Calculated properties

1. CrCo3 [R-3m]: MEAM (force field) arithmetic mean of the Voigt and Reuss shear moduli 65.47 GPa, Young's modulus (Voigt–Reuss–Hill average) 177.5 GPa, elastic constant C11 316.2 GPa, elastic constant C12 163.1 GPa, elastic constant C13 154.7 GPa, elastic constant C33 275.9 GPa
2. Li5NCl2 [R-3m], +1.5% uniaxial strain along [1-100], other dimensions held: optB88-vdW total energy per atom referenced to zero strain 0.795 meV per atom, uniaxial normal stress (compression negative) 1.192 GPa
3. δ-tantalum nitride: GGA-PBEsol mean atomic volume 10.5 A^3/atom [measured: TaN (P6/mmm): volume 11.31 Å³/atom (diffraction)]
4. SnGeSTe [R3m], -3.6% biaxial strain in the (0001) plane, other dimensions held: rev-vdW-DF2 (remark: doubtful: the gap is so narrow that the bands may be crossed or inverted) calculated direct band gap 0.266 eV
5. BiSbSTe2, 2D slab: PET-MAD-S 1.6 (machine-learned potential) ΔEf -0.26 eV/atom
6. MgPb2S2Se [Immm, No. 71], biaxially strained by -2.4% in the (001) plane: GGA-PBE (remark: doubtful) static k value 61.6
7. CsCl-type YCu: PET-MAD-S 1.6 (machine-learned potential) mean atomic volume 20.8 A^3/atom
8. TiVO4 (titanium vanadium oxide) [I-4m2, No. 119], biaxially strained by +1.2% in the (110) plane: PET-OMat-S (machine-learned potential) mean atomic volume 11.7 A^3/atom